Computed values

We ran HSE on Ba3PbZrO7 (I4mm, no. 107) and found that its E_f is -2.58 eV per atom. When the (0001) surface of HfZn4P4 (P-3m1) is calculated with r2SCAN+rVV10, the surface formation energy is 0.41 J m-2. We ran r²SCAN on the (001) surface of LiCaMgPd13Si2 (P4mm) and found that its surface formation energy is 1.27 J m-2. When W2O3(BO3)2 (R32, no. 155) is calculated with DD-r2SCANH with spin-orbit coupling, the minimum direct energy gap less the fundamental gap with the dielectric-dependent hybrid DD-r²SCANH is 0.06 eV. When KGe3P3 (Pbam, no. 55) is calculated with r2SCAN+rVV10, the mass density is 3.37 g/cc, the energy above the lowest-energy combination of other phases is 10 meV atom⁻¹ and the crystal binding energy relative to isolated atoms is 3.64 eV per atom. We ran r²SCAN on PtAg (P-6m2, no. 187) (face: (0 0 1)) and found that its Wulff-shape surface energy Σγ_hkl A_hkl/ΣA_hkl is 1.39 J m-2, its proportion of the equilibrium particle surface occupied by the dominant facet type is 33 %, its flatness of the crystal's equilibrium form is 1.02, its degree of elongation of the equilibrium particle shape is 1, its degree of sphericity of the equilibrium crystal habit is 0.95 and its formation energy E_f of 5 nm NPs is 0.106 eV per atom. We ran r²SCAN on CuTiS2 (R3m) and found that its shear elastic modulus is 48 GPa and its E is 121 GPa. We ran r2SCAN+U on Y6WMo5O18 (P2_1, no. 4) and found that its net magnetic moment μ is 0.00 μ_B/atom. When the (001) surface of TaNb11Si11B (Amm2, no. 38) is calculated with GGA-PBEsol, the surface formation energy is 1.98 J m-2. We ran G0W0 with spin-orbit coupling on luzonite-type In0.25Ga0.75N and found that its computed E_gap is 2.29 eV. As measured, In0.25Ga0.75N (alloy, wurtzite, P63mc) has a band gap of 2.71 eV (film, spectroscopic ellipsometry). When Ti2AgGa4Al (P4/mmm) is calculated with r²SCAN, the atomic volume is 15.6 Å³/atom. When the (010) surface of FeNi4N (Cmmm, no. 65) is calculated with r²SCAN, the r2SCAN-calculated energy of nondissociative adsorption of H2O is -0.19 eV.